PBEsol predicts that Ac2ZnSn [Fm-3m] (+1% biaxial strain in the (001) plane) has a volume of 31.0 Å³/atom.
PBE predicts that AgCuCl2 [P3m1] (-2.4% biaxial strain in the (0001) plane) has a volume of 22.6 Å³/atom.
In experiments on Bi4Si3O12 (I-43d), the volume is 14.38 Å³/atom (diffraction). PBEsol predicts that eulytite (Bi4Si3O12) has a volume of 14.3 Å³/atom.
PBEsol predicts that HfSiC2 [P3m1] has a volume of 13.0 Å³/atom.
rev-vdW-DF2 gives WSSe [P-6m2] a volume of 19.4 Å³/atom.
PBE predicts that K4CoSb2 [C2221] has a volume of 39.2 Å³/atom.
GFN1-xTB (tight binding) predicts that ordered Ge0.375Si0.625 [Cm] has a volume of 22.8 Å³/atom.
PBE gives ZrCrN2 [P4/mmm] a volume of 10.9 Å³/atom.
PBEsol gives GeSi2N4 [P21/m] a volume of 11.2 Å³/atom.
SevenNet-l3i5 (machine-learned potential) predicts that CrTaNbC3 [I4mm] has a volume of 10.7 Å³/atom.
revPBE+D3(BJ) predicts that GaAl2As3 [P3m1] (+0.5% biaxial strain in the (0001) plane) has a volume of 22.6 Å³/atom.
PBEsol gives Ba2CaTeO6 [Fm-3m] (at 3 GPa) a volume of 14.3 Å³/atom.
r²SCAN predicts that YHf2Zr [Pmm2] (+1.2% uniaxial strain along [001]) has a volume of 24.8 Å³/atom.
PBEsol gives Mg3F2Br4 [I4/mmm] (-1.2% biaxial strain in the (001) plane) a volume of 24.5 Å³/atom.
PBE+U gives Mn6CoHgO12 [R-3] a volume of 10.5 Å³/atom.
PET-OMat-S (machine-learned potential) predicts that CoNi2Cu2 [R-3m] has a volume of 11.2 Å³/atom.
Experimentally, Ge (Fd-3m) at ambient pressure has a volume of 22.63 Å³/atom (298 K, diffraction). PET-OMAD-S (machine-learned potential) gives diamond-cubic Ge [Fd-3m] (at 1.5 GPa) a volume of 22.3 Å³/atom.
When AlCu (C2/m) is measured, the volume is 14.03 Å³/atom (diffraction). EAM (force field) gives AlCu [P4/nmm] (remark: doubtful: it relaxed to a cell whose proportions differ from the given one's by over 8%) a volume of 14.4 Å³/atom.
PET-OMAD-S (machine-learned potential) predicts that CoAuNi2Si4 [Pm] has a volume of 12.8 Å³/atom.
r²SCAN predicts that CuAgCr2Ti2S8 [Imm2] has a volume of 18.3 Å³/atom.
PBEsol gives ordered Cd0.5Zn0.5S [P63mc] (-2% biaxial strain in the (10-10) plane) a volume of 21.5 Å³/atom.
MACE-MPA-0 (machine-learned potential) gives NaBiS2 [Fdd2] a volume of 24.5 Å³/atom.
PBE predicts that TiNbGe2 [Amm2] (-0.75% biaxial strain in the (100) plane) has a volume of 16.6 Å³/atom.
PBE gives La4S5O [Cm] (-2.4% biaxial strain in the (001) plane) a volume of 25.3 Å³/atom.
PBE+D3(BJ) predicts that Ba3ZnP2S [P4/mmm] (at 1 GPa) has a volume of 31.8 Å³/atom.
PBEsol predicts that LuTbCr4 [F-43m] has a volume of 15.3 Å³/atom.
PET-MAD-S 1.6 (machine-learned potential) predicts that In3PSb2 [I4/mmm] (at 3 GPa) has a volume of 24.5 Å³/atom.
PBEsol gives Lu2AgTl [Fm-3m] (at 3 GPa) a volume of 22.3 Å³/atom.
revPBE gives Pd2Ge [P63/mmc] a volume of 15.6 Å³/atom.
PBEsol gives ordered Ta0.5Nb0.5P [Pmm2] (+0.5% uniaxial strain along [100]) a volume of 15.5 Å³/atom.
When unstrained NbCo2 (Fd-3m) is measured, the volume is 12.95 Å³/atom (diffraction). PBE gives C15 NbCo2 [Fd-3m] (-3% biaxial strain in the (001) plane) a volume of 12.3 Å³/atom.
PBE gives Nb2W2Mo [I4/mmm] (+1.5% biaxial strain in the (001) plane) a volume of 17.1 Å³/atom.